Simulation summary

crystal; symmetry; system; functional; result; experiment
Ag3PtSbTe4; Pbca; -; r2SCAN+rVV10; volume 25.1 Å³ per atom; -
N6 P3 Ti1; #18; -; r2SCAN+rVV10; formation energy -0.73 eV per atom; -
Mg2 S5 V3; #15; -; HSE06; theoretical band gap 3.17 eV; -
Bi1 Fe1 Zr1; #216; -; r2SCAN; formation energy -0.11 eV per atom; -
Ga1 Mo1 Na2 O4; #166; -; r2SCAN+U; formation energy -2.03 eV per atom; -
Mn2Rh2S5; P3m1; -; r2SCAN+rVV10; "density 5.03 g/cm³; energy above competing phases 39 meV/atom; cohesive energy 4.58 eV/atom"; -
BaAg4O3; P1; -; r2SCAN; formation energy -0.85 eV per atom; -
As1 Ga1 N4 Zn2; #121; -; r2SCAN; volume 11.3 Å³ per atom; -
zinc-blende CdS; F-43m; -; r2SCAN; "density 4.73 g/cm³; energy above competing phases -414 meV/atom; cohesive energy 2.82 eV/atom"; "density = 4.82 g/cm³ (cubic); CdS (P63mc): cohesive energy = 128 kcal/mol, or 2.78 eV per atom"
B2 In1 Mo1 O6; #15; -; HSE06; "theoretical least direct gap 3.30 eV; theoretical band gap with spin-orbit coupling 3.23 eV"; -
S3 Y2; #167; no spin; r2SCAN+rVV10; "density 3.62 g/cm³; cohesive energy 5.98 eV/atom"; "S3 Y2 (P21/m): cohesive energy = 5.91 eV per atom (heats of formation); S3 Y2 (monoclinic, P21/m): density = 3.87 g/cm³ (theoretical density)"
Li2Cd4BeSe6; I-4; -; HSEsol; formation energy -0.81 eV per atom; -
Sb2 Si2 Te1; #156; -; r2SCAN+rVV10; formation energy 0.20 eV per atom; -
Ge1 Ni1 Ti1; #156; -; r2SCAN; volume 14.5 Å³ per atom; -
Hf6Ge; Pbcm; -; r2SCAN; theoretical band gap 0.00 eV; -
Ni3InP5; P21; -; r2SCAN+rVV10; volume 15.8 Å³ per atom; -
O6 Tc2 Ti1; #60; -; r2SCAN+U; formation energy -2.25 eV per atom; -
Al5 Be4 Co3 O16; #6; -; HSE06; "bulk modulus in HSE06 243 GPa; shear modulus in HSE06 168 GPa; Young's modulus in HSE06 410 GPa"; -
Al1 Mn6 Rh1; #38; -; r2SCAN; "density 6.67 g/cm³; energy above competing phases 64 meV/atom; cohesive energy 3.78 eV/atom; states at Fermi level 0.48 per eV per atom"; -
Mg1 O3 Si1; #194; -; r2SCAN; volume 9.3 Å³ per atom; Mg1 O3 Si1 (Pbca): volume = 10.39 Å³/atom (diffraction)
Mn1 N5 Y4; #12; -; r2SCAN; "density 5.92 g/cm³; energy above competing phases 7 meV/atom; cohesive energy 6.04 eV/atom"; -
Co2 Cr1 Nb1; #123; -; r2SCAN; formation energy -0.01 eV per atom; -
In2 Se5 Si1; #36; -; r2SCAN+rVV10; "density 4.90 g/cm³; energy above competing phases 23 meV/atom; cohesive energy 3.54 eV/atom"; -
Co1 Mo12 O48 Zn11; #5; -; r2SCAN+U; "density 1.77 g/cm³; energy above competing phases 60 meV/atom"; -